Computed values

ordered GaAs0.5Sb0.5 in R3m | r²SCAN | lattice constant a 4.178 Å | lattice constant c 40.93 Å | density 5.413 g/cm³ | mean distance to the nearest neighbour 2.518 Å | shortest distance from Sb to its first shell of neighbours 2.595 Å | longest distance from Sb to its first shell of neighbours 2.654 Å
NaCl-type cesium iodide | revPBE | hole mass (harmonic mean over directions) 1.422 m_e
B2 TiRu in Pm-3m | PET-OMAD-S (machine-learned potential) (remark: without LO-TO splitting) | highest zone-center phonon frequency 215 cm⁻¹
SbTe in Fm-3m | PBEsol | density 6.890 g/cm³ | mean distance to the nearest neighbour 3.109 Å | lattice constant a 6.218 Å | mean distance from the Sb site to its 6 nearest neighbours 3.109 Å
Al8NAs4Sb3 in P3m1, at a pressure of 1 GPa | LDA | density of states within about 0.4 eV of the Fermi level 0.085 states/eV per atom
TaCo2Al in P4/mmm, no spin | PBE (remark: doubtful: it includes the strain energy of another functional's geometry) | energy relative to the ferromagnetic start 22.23 meV per Co atom
CsN2 in I4/mmm, with the lattice vectors of CsO2 | PBEsol | lowest optical phonon at the zone centre (negative if imaginary) 202.0 cm⁻¹
Al2ScBP4 in P3m1 | PBE | volume 19.7 Å³ per atom
PtBiSb in R3 | r²SCAN | lattice constant a 9.382 Å | lattice constant c 11.52 Å | density 11.94 g/cm³ | mean distance to the nearest neighbour 2.725 Å | shortest distance from Sb to its first shell of neighbours 2.677 Å | longest distance from Sb to its first shell of neighbours 2.919 Å
Ca4CSeI2 in C2/m | PBE (remark: doubtful) | hole mass (harmonic mean over directions) 1.999 m_e
Ta3VO10 in Pm, +1.6% biaxial strain in the (001) plane, other dimensions held | PET-OMat-S+D3(BJ) (machine-learned potential) | energy relative to the unstrained cell 8.022 meV/atom | mean in-plane stress, positive in tension 5.425 GPa
sulfur in P3121 | LDA | volume 21.3 Å³ per atom [observed: S (Fddd): volume 25.76 Å³/atom (298 K, diffraction)]